DFT results

Task: estimate the r2SCAN meta-GGA result for SrPtSb-type BaPtAs.
Answer: net magnetic moment 0.00 μB per atom

Task: estimate the r2SCAN meta-GGA result for Rb$_{2}$Pb(TeO$_{3}$)$_{2}$ (space group #166).
Answer: net magnetic moment 0.00 μB per atom

Q: What does r2SCAN meta-GGA give for AgF2 (space group C2)?
A: The largest atomic moment is 0.47 μB, the magnetisation is 0.00 T and the lead of parallel spins over the best other order is -68.8 meV per magnetic atom.
Measurements on AgF2 (orthorhombic, Pbca) find an ordered moment of 0.66 μB (for Ag, 4.2 K).

Task: estimate the r2SCAN+rVV10 result for Ag2PdBr6 (space group C2/m).
Answer: calculated band gap 0.25 eV

Task: estimate the r2SCAN+U+rVV10 result for FeF$_{3}$·2H$_{2}$O (space group #12).
Answer: formation energy -1.70 eV per atom

Task: estimate the r2SCAN meta-GGA result for double perovskite Sr$_{2}$CoTeO$_{6}$.
Answer: density 6.05 g/cm³, energy above competing phases 12 meV/atom and cohesive energy 4.90 eV/atom

Q: What does r2SCAN meta-GGA give for intermetallic FeIr (space group #187)?
A: The formation energy is -0.09 eV per atom.

Task: estimate the RPBE result for the strontium copper arsenide SrCuAs (space group #194) (compare: mixture).
Answer: volume in RPBE 23.67 Å³ per atom and formation energy in RPBE -0.768 eV per atom

Task: estimate the r2SCAN meta-GGA result for Al2O3 (space group Cmc21).
Answer: bulk modulus 93 GPa
As measured, Al2O3 (R-3c) has a bulk modulus of 239 GPa (powder, X-ray diffraction under hydrostatic compression).

Q: What does DFT (PBE) give for anti-Ruddlesden–Popper Ca4As2O (space group I4/mmm)?
A: The net magnetic moment is 0.00 μB per atom.

Q: What does r2SCAN meta-GGA give for ThCr2Si2-type TlCo$_{2}$Se$_{2}$?
A: The formation energy is -0.27 eV per atom.

Q: What does r2SCAN meta-GGA give for intermetallic Zr$_{2}$ReCo$_{3}$ (space group #12)?
A: The volume is 14.9 Å³ per atom.